formula; space group; functional; formation energy from the elements [eV per atom]; experiment
CsSbTeO6; Imma, no. 74; r2SCAN; -1.53; -
Rh2NiO4; Imma, no. 74; r2SCAN+U; -1.01; -
Pd2RuV; P4/mmm, no. 123; r2SCAN; -0.20; -
SnNi2Sc2Te; P-4m2, no. 115; PBE; -0.76; -
chalcopyrite BeSiN2; -; r2SCAN+rVV10; -1.46; -
SrRaAt4; Pm, no. 6; r2SCAN; -1.71; -
TiScLiO4; Imma, no. 74; r2SCAN; -3.28; -
LaI3; Cmcm; r2SCAN; -1.78; formation enthalpy -160 kcal/mol (298 K)
GaCuMn2Ba2P4; P4_2/nmc, no. 137; r2SCAN; -0.88; -
BeCr6GeO12; R3c; r2SCAN+U; -2.32; -
Ir7Zr4As6; Im-3m, no. 229; PBE; -0.53; -
CuInP2S6; Cc; PBE; -0.34; -
PbLi2O3; Immm, no. 71; r2SCAN; -1.58; -
CrGeO4; I4_1md, no. 109; r2SCAN+U; -1.98; -
glaserite-type Cr2NaK3O8; -; PBE; -2.03; -
MnZrP; P-62m, no. 189; PBE; -1.02; -
Al6Si4C7N2; R-3m, no. 166; r2SCAN; -0.45; -
AlInCdTe4; I-4, no. 82; HSE06; -0.56; -
Al3Cu4Ni2Mn3; P-3m1, no. 164; r2SCAN; -0.31; -
zinc-blende MnSe; F-43m, no. 216; r2SCAN+rVV10; -0.91; MnSe (Fm-3m): formation enthalpy -37 kcal/mol, or -0.802 eV/atom (298 K)
PbInZr6; Fm-3m, no. 225; r2SCAN; -0.26; -
MgBeF4; I41/amd; HSE06; -3.50; -
K3Na2Mg3H12; R-3m; r2SCAN; -0.20; -
Co2SrP2N; I4/mmm, no. 139; r2SCAN; -0.82; -
Sr2C4O4N4; P1, no. 1; r2SCAN+rVV10; -1.36; -
MgPd2Al; Fm-3m; PBE; -0.82; -
rock-salt NaBr; Fm-3m, no. 225; r2SCAN+rVV10; -1.80; formation enthalpy -361 kJ/mol (compiled standard enthalpy)
PtSc2Si2; C2/m, no. 12; r2SCAN; -1.09; -
Ni2Lu3; C2/m, no. 12; r2SCAN; -0.37; -
ThBa2O4; I4/mmm, no. 139; HSE06; -3.14; -
Sn6Pt4Sb3Te3; R3, no. 146; r2SCAN; -0.39; -
WS2; P-3m1, no. 164; PBE; -0.54; WS2 (C7, P63/mmc): formation enthalpy -259.4 kJ/mol (298.15 K)